According to hybrid DFT (HSE06), LaPS4 [I41/acd] has a calculated band gap Eg of 3.51 eV. At the DFT (r2SCAN) level, the scandium tungsten oxide Sc₂WO₆ [P2/c, monoclinic] shows a formation energy per atom of -3.20 eV per atom. At the r2SCAN+rVV10 level, the cesium lanthanum zinc telluride CsLaZnTe₃ [Cmcm, orthorhombic] shows a net magnetic moment μ of 0.00 μB/atom. According to DD-r2SCANH with spin-orbit coupling, K2ZnZrSeS3 [Cm] has an energy by which the lowest direct gap exceeds the band gap with the DD-r2SCANH functional of 0.00 eV. According to r2SCAN+rVV10, the holmium erbium rhenium boride HoErReB₆ [Pbam, orthorhombic] (remark: 4f moments left out) has a net magnetic moment μ of 0.00 μB/atom. At the r2SCAN+rVV10 level, PbSn7Te8 [Fm-3m] shows a formation energy per atom of -0.31 eV per atom. According to DFT (r2SCAN), CoNiSi [Pnma] has a crystal density of 7.68 g/cc, a formation energy ΔEcp relative to the most competing phases of 16 meV atom⁻¹, an atomisation energy per atom of 5.09 eV per atom and a D(EF) of 0.43 per eV per atom. According to hybrid DFT (HSE06), In3SbO6 [R-3] has a calculated direct band gap of 3.65 eV. At the DFT (r2SCAN) level, sodium arsenide [P6₃/mmc, hexagonal] (temperature: 300, carriers: electrons, doping: 19) shows a second-best-axis μn at 300 K computed with AMSET of 363 cm2/V·s, a polar optical phonon (POP) fraction of intrinsic electron scattering at 300 K of 100 %, a polar optical phonon scattering rate of electrons in the pure crystal at 300 K of 42.5 per ps, an electron drift mobility μ computed using AMSET at a carrier density of 10¹⁹ cm⁻³ and 300 K of 471 cm2/V·s, an electrical conductivity at an electron concentration of 10¹⁹ cm⁻³ and 300 K (AMSET) of 754 S/cm and an n-type PF_max at 300 K (AMSET, best axis) of 5.2 μW/(cm K²). At the r2SCAN+U+rVV10 level, the lanthanum nickel hafnium oxide La₂NiHfO₆ [P2₁/c, monoclinic] shows a modulus of rigidity of 74 GPa and an elastic modulus (E) of 195 GPa. At the DFT (r2SCAN) level, the (101) surface plane of tantalum rhenium oxide TaReO₆ [P2₁, monoclinic] (remark: perhaps lowered by a distortion) shows a γ_surf of 0.72 J m⁻². According to hybrid DFT (HSE06), the calcium zinc sulfide CaZnS₂ [Pna2₁, orthorhombic] has a calculated direct band gap of 3.91 eV. According to derived from HSE06, and from the study of doping limits (r2SCAN+rVV10, against HSE06's band edges), SbScSe₃ [R3m, rhombohedral] has an energy span from the hole-doping limit to the electron-doping limit of 0.89 eV. At the DFT (r2SCAN) level, the (101) surface of MnSb2O6 [P42/mnm] shows a γ_surf of 1.36 J m⁻². At the r2SCAN+rVV10 level, CuMg₁₂MoTe₁₆Zn₂ [I4̄2m, tetragonal] (remark: the magnetic order is undecided) shows a maximum local magnetic moment of 2.22 μ_B, a magnetisation μ0M of 0.03 T and an E(lowest non-FM order) − E(FM) of 1 meV per magnetic atom. According to r2SCAN+rVV10, GaGeO₆SrY [Pc, monoclinic] has a calculated band gap Eg of 3.63 eV. According to hybrid DFT (HSE06), ZnInGaO4 [P2/m] has a calculated band gap Eg of 3.02 eV. As measured, ZnInGaO4 (R-3m) has a band gap of 3.27 eV (powder, optical gap). According to DFT (r2SCAN), the yttrium nitride Y₂N [R3̄m, rhombohedral] has a volume of 21.2 A^3/atom. At the DFT (r2SCAN) level, the (011) surface plane of sodium dysprosium technetium oxide Na₂DyTcO₆ [P2₁/c, monoclinic] shows a γ_surf of 0.87 J m⁻². At the DFT (r2SCAN) level, silver phosphate [P4̄3m, cubic] shows a volume of 14.3 A^3/atom. In the lab, Ag3PO4 (P-43n) shows a volume of 13.68 Å³/atom (diffraction). At the DD-r2SCANH level, Si4B4O7N4H2 [Pm] shows a calculated band gap Eg of 8.14 eV. At the DFT (r2SCAN) level, the (001) surface plane of potassium palladium hydride K₃PdH₃ [P4₂/mnm, tetragonal] shows a γ_surf of 0.37 J m⁻². According to RPBE, the (111) surface plane of magnesium palladium silicide Mg₃Pd₂₀Si₆ [Fm3̄m, cubic] has a CO adsorption energy (RPBE) of -0.96 eV. According to r2SCAN+rVV10, KBiS2 [R-3m] has a calculated direct band gap of 2.07 eV. Experiment gives KBiS2 (alloy, Fm-3m) a band gap of 1.23 eV (diffuse reflectance).